## HfRuI6 (P-31m), (0001)-plane biaxial strain: -1.5%
rVV10 results
energy relative to the unstrained cell: 1.724 meV/atom
mean in-plane stress, positive in tension: -0.540 GPa

## Al2Cu (I41/amd)
PET-OMAD-S (machine-learned potential) results
energy relative to the I4/mcm structure: 69.13 meV/atom

## A15 V3Ga (Pm-3n)
mBEEF results
energy of formation: -0.2 eV/atom

## BeZn2S3 (P3m1)
DFT-HSE06 results
remark: doubtful
mean electron mass: 0.24 m_e

## tantalum diboride (P63/mmc)
HISS results
calculated band gap: 0.0 eV
expt.: TaB2 (P6/mmm): band gap 0 eV (metallic, no gap)

## PtRh3 (Cmmm)
DFT (LDA) results
density of states within about 0.2 eV of the Fermi level: 1.453 states/eV per atom
mean Fermi velocity: 4.197 10⁵ m/s

## Ti2Pt2GeSi (R3m), -3% biaxial strain in the (0001) plane
DFT-r2SCAN results
energy relative to the unstrained cell: 32.98 meV/atom
mean in-plane stress, positive in tension: -10.51 GPa

## L12 VPd3, (111)-plane biaxial strain: +2.4%
DFT-HSE06 results
remark: not the ground state
lowest optical phonon at the zone centre (negative if imaginary): 85.08 cm⁻¹

## CrCo2 (C2/m), using the CrRh2 cell parameters
DFT-r2SCAN results
net moment: 1.1 μB/atom

## ordered Ge0.5SiSn0.5PbC2 (P1), +1% uniaxial strain parallel to [001]
DFT-PBEsol results
lowest optical phonon at the zone centre (negative if imaginary): 84.25 cm⁻¹

## Ta2NbMoP4 (P3m1)
PET-MAD-S 1.6 (machine-learned potential) results
remark: without LO-TO splitting
top optical phonon: 410 cm-1

## HgTl2PbCl4 (C2/m), (100)-plane biaxial strain: -2%
QSGW results
calculated smallest direct gap: 4.320 eV

## Ca3AsF3 (P21/m)
r2SCAN+D3(BJ)-ATM results
volume: 21 Å³/atom

## HfPt2S2Se4 (C2/m)
r2SCAN+SOC results
remark: doubtful: it includes the strain energy of another functional's geometry
energy of formation: -0.8 eV/atom

## LiTiRhPb (F-43m)
DFT-r2SCAN results
hole mass (harmonic mean over directions): 0.839 m_e

## NiAu3In8 (Pm-3m)
OFR2 results
density of states within about 0.4 eV of the Fermi level: 0.361 states/eV per atom

## MgScTi2N (P4/mmm)
DFT-r2SCAN results
energy of formation: -0.8 eV/atom

## Ni2BiPO7 (Cm), using the Ni2VPO7 cell parameters
MACE-MPA-0 (machine-learned potential) results
remark: without LO-TO splitting
top optical phonon: 1132 cm-1

## ZrNbCB (P4/mmm)
DFT-r2SCAN results
energy of formation: -0.7 eV/atom

## Zr2TiAu (P4/mmm)
DFT-HSE06 results
elastic Debye temperature: 307.4 K

## La2GaCu3O6 (C2/m)
vdW-DF-cx results
remark: doubtful
hole mass (harmonic mean over directions): 2.939 m_e

## KAg2SbCl6 (R-3)
DFT (LDA) results
mean electron mass: 0.89 m_e

## MnPd2In (Fm-3m)
DFT-PBEsol results
density of states within about 0.2 eV of the Fermi level: 0.474 states/eV per atom
mean Fermi velocity: 6.964 10⁵ m/s
spin polarisation near the Fermi level: -22.04 %
largest spin moment on one atom: 3.955 μB
expt.: ordered moment 4.3 μB (cubic, for Mn, 4.2 K)

## CaGeF4 (Amm2)
PET-MAD-S 1.6 (machine-learned potential) results
bulk modulus: 67 GPa

## Ca2ScTaO6 (Fm-3m)
DFT (LDA) results
calculated band gap: 3.1 eV

## MgHg4S3Te2 (R3m)
r2SCAN+rVV10 results
volume: 29 Å³/atom

## In2Al2NP3 (C2), using the Ga2Al2NP3 cell parameters
DFT-HSE06 results
mean distance to the nearest neighbour: 2.078 Å
mean distance from the In site to its first shell of neighbours: 2.151 Å

## dicobalt nitride (Pnnm), applied [010]–[100] shear of +5.4%
DFT-HSE06 results
remark: without LO-TO splitting
top optical phonon: 700 cm-1

## Pb2CoZnO2Se2 (P3m1)
DFT-HSE06 results
remark: not the ground state
volume: 21 Å³/atom

## aluminum diboride (P6/mmm), -1.2% uniaxial strain parallel to [11-20]
DFT-HSE06 results
remark: without LO-TO splitting
top optical phonon: 1043 cm-1
expt.: unstrained AlB2 (hexagonal AlB2-type, P6/mmm): highest zone-centre phonon 980 cm⁻¹ (Raman scattering)

## La2GeMoO8 (I-4)
DFT-r2SCAN results
static permittivity: 16

## Ru3Rh2Ag (P3m1)
DFT-r2SCAN results
resistivity from phonons at 300 K (in the basal plane): 14.04 μΩ cm
electron-phonon coupling constant λ: 0.696
electrons' mean free path at 300 K: 3.985 nm